Computed values

TiInF6 in R-3 by r2SCAN meta-GGA -> calculated E_gap 0.00 eV
ordered In0.5Ga0.5P in P3m1 by vdW-DF2 -> atomic volume 25.4 A^3/atom
ordered Sn0.5Si0.5O2 in Pmma by OFR2 -> energy difference ΔE with respect to the F-43m ordered configuration 28.33 meV atom⁻¹
manganese(II) titanate (MnTiO3) in Pnma by r2SCAN meta-GGA (remark: not the ground state) -> atomic volume 10.3 A^3/atom; vs measured: MnTiO3 (R-3): volume 10.89 Å³/atom (diffraction)
HfWO4 in P4/nmm, under biaxial strain of +2% in the (001) plane by r2SCAN meta-GGA -> atomic volume 10.6 A^3/atom
carbon dioxide phase III, external pressure of 0.5 GPa by HSE06+D3 -> atomic volume 14.4 A^3/atom; vs measured: CO2 (Pa-3) at ambient pressure: volume 14.82 Å³/atom (150 K, diffraction)
Cu4CdSi2S7 in C2 by MACE-MPA-0 (machine-learned potential) (remark: without LO-TO splitting) -> highest-frequency Γ mode without LO–TO splitting 492 cm-1
K3NaNb4O12 in Im-3m, -3.6% biaxial strain in the (111) plane by r2SCAN meta-GGA -> calculated E_gap 1.93 eV
V2C in P-3m1 by SevenNet-l3i5 (machine-learned potential) -> elastic tensor component C44 66.53 GPa, isotropic Poisson ratio (VRH) 0.338, longitudinal acoustic velocity (polycrystalline average) 7.324 km/s, transverse acoustic velocity v_T in polycrystalline form 3.621 km/s, θ_D^el 544.7 K; vs measured: V2C (phase not stated): Debye temperature 490 K (calorimetric, low-temperature specific heat)
LaAuGa6 in P4/mmm, +3% biaxial strain in the (001) plane by r2SCAN meta-GGA -> relative change in the (001) interplanar spacing -2.215 %
Pb4MgSeTe4 in I4/mmm by B3LYP -> threshold energy for strong absorption (10 per micrometer) 2.130 eV, reflectance R at λ = 589 nm 48.71 %, optical constant n at 589 nm 5.594, extinction coefficient at 589 nm 0.385, optical constant n at 193 nm 1.171, extinction coefficient at 193 nm 1.556
CdPb4S4Se in R3m, +2.25% uniaxial strain along [11-20], other dimensions held by HSE06 hybrid DFT -> calculated minimum direct band gap 1.077 eV
CaAuBi in P63/mmc, external pressure of 8 GPa by WC (remark: doubtful: it relaxed to a cell whose proportions differ from the given one's by over 8%) -> atomic volume 22.7 A^3/atom; vs measured: CaAuBi (F-43m) at ambient pressure: volume 26.80 Å³/atom (diffraction)
ordered Ge0.125Si0.875 in I-42m by DFT-LDA -> lowest zone-center optical phonon frequency (negative if imaginary) 127.5 cm-1
PtAuSb2 in P-3m1, in the unit cell of PtAuBi2 by r2SCAN meta-GGA -> mean nearest-neighbor separation 2.821 Å, mean Sb-site bond distance (CN = 6) 2.958 Å
LaPdSi2 in Cmcm by r2SCAN meta-GGA -> unit-cell edge length a 4.350 Å, lattice parameter b 17.09 Å, lattice constant c 4.240 Å, density 6.354 g/cm^3, mean nearest-neighbor separation 2.644 Å, distance from silicon to the closest atom in its first coordination shell 2.440 Å
V2Fe2PtNi3 in I4mm by PET-OMat-S (machine-learned potential) -> elastic tensor component C44 122.9 GPa, isotropic Poisson ratio (VRH) 0.291, longitudinal acoustic velocity (polycrystalline average) 5.575 km/s, transverse acoustic velocity v_T in polycrystalline form 3.028 km/s, θ_D^el 437.1 K
Nb2MoAl in Fm-3m by r2SCAN meta-GGA (remark: without LO-TO splitting) -> highest-frequency Γ mode without LO–TO splitting 322 cm-1
YIn3AlN5 in Imm2, in the unit cell of ScIn3AlN5 by DFT (PBEsol) -> average electron effective mass 0.11 m_e
BaCaNH in P63mc, +2.4% strain along the [0001] axis, no transverse cell relaxation by TASK -> calculated E_gap 2.83 eV
TiW2TaC4 in C2/m by WC -> density of states within about 0.2 eV of the Fermi energy 0.270 states/eV per atom
BaAu in Pm-3m by PET-MAD-S 1.6 (machine-learned potential) -> bulk modulus B 42 GPa
Sr4TiRuO8 in Cmmm by PBEsol+DMFT -> largest local d moment surviving at long times in the paramagnet 1.655 Bohr magnetons, instantaneous d-shell moment (maximum over sites) 2.025 Bohr magnetons
Ru3Ga in Pm-3m, on the lattice of Fe3Ga by DFT (PBEsol) -> bulk modulus B 522 GPa
Ga3Al2P4Sb in Imm2, +1.5% biaxial strain in the (001) plane by GW (G₀W₀@r2SCAN) -> calculated E_gap 1.63 eV
Ca3Mn2CoRu3P6 in F222 by WC -> density of states within about 0.4 eV of the Fermi energy 0.561 states/eV per atom
PbHfS3 in R-3, +0.75% shear, axes [11-20] and [0001] by SevenNet-l3i5 (machine-learned potential) -> elastic strain energy 0.061 meV atom⁻¹, shear stress 0.103 GPa
DyZnAl in P-62m by DFT (PBEsol) -> E_form -0.44 eV per atom
Ta6Sn2As in P-62m by HSE06 hybrid DFT -> E_form -0.16 eV per atom
NiPt5Zn4 in P4/mmm by rVV10 -> magnetic moment per atom 0.11 μB/atom
Mo2VSe2Te4 in P3m1, under biaxial strain of +1% in the (0001) plane by vdW-DF2 -> atomic volume 28.4 A^3/atom
strontium nickel tungstate (Sr2NiWO6) in I4/m, +1% uniaxial strain parallel to [001] by r2SCAN meta-GGA -> atomic volume 12.3 A^3/atom; vs measured: unstrained Sr2NiWO6 (I4/m): volume 12.22 Å³/atom (diffraction)